Calculated properties

Q: What does DFT-r2SCAN give for RbAg3Au2 intermetallic (Cmcm)?
A: The volume is 24 Å³/atom.

In the lab, InS (orthorhombic, Pnnm) shows a band gap of 1.9 eV.
Task: estimate the GW (G0W0@r2SCAN) result for InS (R3m) (start: r²SCAN).
Answer: calculated band gap 2.0 eV

Q: What does r2SCAN+rVV10 give for the (0001) surface of BeSiTe2 (R3m)?
A: The surface energy is 0.2 J/m2.

Q: What does DFT-r2SCAN give for iridium silicide (Ir5Si3) (Pbam)?
A: The formation energy is -0.5 eV/atom.

Q: What does DFT-r2SCAN give for Cu4CdSn intermetallic (F-43m)?
A: The shear modulus is 53 GPa and the Young's modulus is 139 GPa.

Task: estimate the HSE06+D3 result for hexachlorobenzene (C6Cl6).
Answer: volume 19 Å³/atom

Q: What does DFT-r2SCAN give for Ta2WRe (P4/nmm)?
A: The magnetic moment is 0.0 μB/atom.

Q: What does r2SCANh give for indium thorium nitride (InTh3N5) (P4/ncc)?
A: The magnetic moment is 0.0 μB/atom.

Experiment gives Ni2V2O7 (P21/c) a volume of 11.33 Å³/atom (diffraction).
Task: estimate the r2SCAN+U result for Ni2V2O7 (C2/m).
Answer: volume 12 Å³/atom

Q: What does DFT-r2SCAN give for Na3Al2V3O12 (Ia-3d)?
A: The volume is 11 Å³/atom.

Q: What does Boltzmann equation in r2SCAN+rVV10 give for WSiP3 (P3m1) (temperature: 300)?
A: The mean lattice thermal conductivity at 300 K by the Boltzmann equation in r2SCAN is 59.25 W/(m K), the lattice thermal conductivity in its worst direction at 300 K by the Boltzmann equation in r2SCAN is 2.41 W/(m K), the ratio of the lattice thermal conductivity in r2SCAN with dispersion forces at 300 K in the best direction to that in the worst is 36.4, the mean width of the phonons, as a share of their frequency, in r2SCAN with dispersion forces at 300 K is 0.2 % and the share of the lattice thermal conductivity that is tunnelling between modes at 300 K by the Boltzmann equation in r2SCAN is 0.00 %.

Q: What does DFT-r2SCAN give for LiAl2TaN4 (Pmn21)?
A: The shear modulus is 79 GPa and the Young's modulus is 201 GPa.